Ge2SiO6 in P42/mnm, compare: mixture / DFT (PBEsol) / PBEsol equilibrium volume: 8.88 A^3/atom / PBEsol formation energy: -2.077 eV atom⁻¹
HfCo2Bi in Fm-3m, compare: mixture / DFT (PBEsol) / PBEsol equilibrium volume: 15.57 A^3/atom / PBEsol formation energy: -0.014 eV atom⁻¹ / maximum local magnetic moment (PBEsol): 0.76 μ_B
CaC2 in I4/mmm, compare: mixture / DFT (PBEsol) / PBEsol equilibrium volume: 15.41 A^3/atom / PBEsol formation energy: 0.075 eV atom⁻¹ [expt.: formation enthalpy = -59.8 kJ/mol (C11, 298 K); CaC2 (P-1): volume = 16.32 Å³/atom (diffraction)]
Pd9Pb in Cmmm, compare: mixture / DFT (PBEsol) / PBEsol equilibrium volume: 15.27 A^3/atom / PBEsol formation energy: -0.105 eV atom⁻¹ / maximum local magnetic moment (PBEsol): 0.00 μ_B
MoB2O6 in P1, compare: mixture / DFT (PBEsol) / PBEsol equilibrium volume: 12.69 A^3/atom / PBEsol formation energy: -2.185 eV atom⁻¹
Fr4SrCdPo4 in I222, compare: mixture / DFT (PBEsol) / PBEsol equilibrium volume: 51.48 A^3/atom / PBEsol formation energy: -0.850 eV atom⁻¹
LiZn2ScS4 in P3m1, compare: mixture / DFT (PBEsol) / PBEsol equilibrium volume: 18.39 A^3/atom / PBEsol formation energy: -1.298 eV atom⁻¹
ScCr2Zn in P4/nmm, compare: mixture / DFT (PBEsol) / PBEsol equilibrium volume: 14.37 A^3/atom / PBEsol formation energy: -0.038 eV atom⁻¹ / maximum local magnetic moment (PBEsol): 1.29 μ_B
Ti13Mn5Cu6O4 in R-3m, compare: mixture / DFT (PBEsol) / PBEsol equilibrium volume: 12.08 A^3/atom / PBEsol formation energy: -0.906 eV atom⁻¹ / maximum local magnetic moment (PBEsol): 0.56 μ_B
TiTa2VCr5 in P-3m1, compare: elements / DFT (PBEsol) / PBEsol equilibrium volume: 13.48 A^3/atom / PBEsol formation energy: -0.143 eV atom⁻¹
Li2Ca9Ni2Pd5N4 in Pmm2, compare: mixture / DFT (PBEsol) / PBEsol equilibrium volume: 17.72 A^3/atom / PBEsol formation energy: -0.636 eV atom⁻¹ / maximum local magnetic moment (PBEsol): 0.49 μ_B
Ir2Zn3Sn5 in C2/c, compare: mixture / DFT (PBEsol) / PBEsol equilibrium volume: 20.61 A^3/atom / PBEsol formation energy: -0.216 eV atom⁻¹